* BeZn3HgTe5 (#1): DFT-PBEsol average volume per atom 27.8 Å³/atom
* Ta2MnCuPt12 (#139): SevenNet-0 (machine-learned potential) formation enthalpy -0.49 eV atom⁻¹
* SrAuP (P213), (001) surface, 6.5 Å film: hybrid DFT (HSE06) avg. NN distance rNN 2.574 angstrom, film thickness t from the outermost nuclear positions 5.969 angstrom, minimum nearest-neighbour distance 2.332 angstrom
* HgAlSCl(11-20) surface (#156), 9.1 Å thick layer: HISS+SOC (remark: doubtful: it includes the strain energy of another functional's geometry) surface formation energy 0.17 J/m²
* B2 PdAl, tantalum incorporated on the palladium sublattice, site fraction 1/16: DFT (LDA) density of states within about 0.4 eV of the Fermi energy 0.365 states/eV per atom
* TaCo7 (#225), hafnium incorporated on the tantalum sublattice, site fraction 1/4: BEEF-vdW (remark: doubtful: it includes the strain energy of another functional's geometry) substitution energy E_sub -0.11 eV
* BaSrMg4 (#216), neutral vacant strontium site, 24-atom supercell, referenced to the pure elements: DFT (r2SCAN) (remark: doubtful) defect formation enthalpy ΔHf 1.68 eV
* ScSbSeTe2 (#12), atomically thin sheet, layer number N = 1: rVV10 electron affinity (EA) 4.38 eV
* beta′-MoO3 (#14), silver incorporated on the molybdenum sublattice (site 1 of 2), site fraction 1/8: DFT-PBEsol (remark: doubtful) computed largest spacing between adjacent energy levels near the Fermi level 0.625 eV [measured: undoped MoO3 (α, orthorhombic): band gap 3.0 eV (bulk, approximate value)]
* InGa2AlS6(001) surface (#15), 12.4 Å thick layer: SevenNet-l3i5+D3(BJ) (machine-learned potential) surface formation energy 0.64 J/m²
* TaCo3 (I4/mmm), (100) surface, 5.4 Å film: DFT-PBEsol surface formation energy 3.24 J/m²
* Y5Ru2Ga (Fmmm), In substituting for Ga, 1 in 4: DFT (r2SCAN) substitution energy E_sub 0.00 eV
* Pt3Al (Pm-3m): r²SCAN+rVV10 density of states within about 0.4 eV of the Fermi energy 0.575 states/eV per atom
* SiGe (#91), phosphorus incorporated on the silicon sublattice, site fraction 1/32: DFT (r2SCAN) a 5.542 angstrom, unit-cell edge length c 5.544 angstrom, doped-site bond distance d_avg, averaged over the 4 nearest neighbours 2.381 angstrom, relative change in mean atomic volume -0.319 %
* Fe2Co (#139), neutral cobalt-on-iron antisite defect, 27-atom simulation cell: DFT (r2SCAN) density of states within about 0.4 eV of the Fermi energy 0.418 states/eV per atom, degree of spin polarisation around EF -38.15 %, total magnetization of the cell 66.6 Bohr magnetons, largest single-site spin moment (m_max) 2.977 Bohr magnetons
* Li2CuO2 (#12): r²SCAN0 computed gap between the highest occupied and lowest unoccupied levels 4.468 eV, largest single-site spin moment (m_max) 0.744 Bohr magnetons [measured: Li2CuO2 (orthorhombic Immm): ordered moment 0.96 μB (for Cu, powder neutron diffraction)]
* TaSi2 (#153), copper incorporated on the tantalum sublattice, site fraction 1/9: hybrid DFT (HSE06) density of states within about 0.4 eV of the Fermi energy 0.228 states/eV per atom
* ScPS4, neutral vacant sulfur site (site 4 of 4) in a sheet, 36-atom simulation cell: BEEF-vdW (remark: doubtful) ionization potential (IP) 6.45 eV
* Sc6Sn2O (P-3m1), neutral Sc-on-Sn antisite, 27-atom cell: r²SCAN-L density of states within about 0.4 eV of the Fermi energy 1.064 states/eV per atom
* Cs3TaO4(100) surface (#121), 15.3 Å thick layer: hybrid DFT (HSE06) ionization potential (IP) 5.46 eV
* Cu2Sb-type MnAlGe, lithium incorporated on the aluminum sublattice, site fraction 1/8: PBEsol+DMFT largest long-lived d-shell local moment in the paramagnetic state 2.185 Bohr magnetons, max. d-shell μ_inst 2.729 Bohr magnetons
* CoGa2 (Fddd): DFT (r2SCAN) formation enthalpy -0.15 eV atom⁻¹
* C14 YbOs2: r²SCAN+SOC density of states within about 0.4 eV of the Fermi energy 3.176 states/eV per atom
* ScAlGe(100) surface (#129), 11.6 Å thick layer: HISS density of states within about 0.2 eV of the Fermi energy 0.434 states/eV per atom